Simulation summary

rock-salt MgTe, at 1 GPa by PET-OMat-S (machine-learned potential) -> mean atomic volume 26.1 Å³ per atom [experiment: MgTe (P63mc) at ambient pressure: volume = 33.00 Å³/atom (diffraction)]
H₄SnAs₂F₂ (C2/m) by HSE06+D3(BJ) (remark: without LO-TO splitting) -> ω_max(Γ) 2333 1/cm
Cs₂GeF₂Cl₄ (I4/mmm), at 3 GPa by PBEsol -> calculated Eg 2.55 eV
Ag₂CuPbTe₄ (I4̄2m) by SevenNet-l3i5 (machine-learned potential) -> VRH shear modulus G 6.34 GPa, aggregate Young's modulus Y (VRH) 17.80 GPa, second-order elastic constant C11 33.96 GPa, second-order elastic constant C12 26.48 GPa, second-order elastic constant C13 30.01 GPa, second-order elastic constant C33 42.16 GPa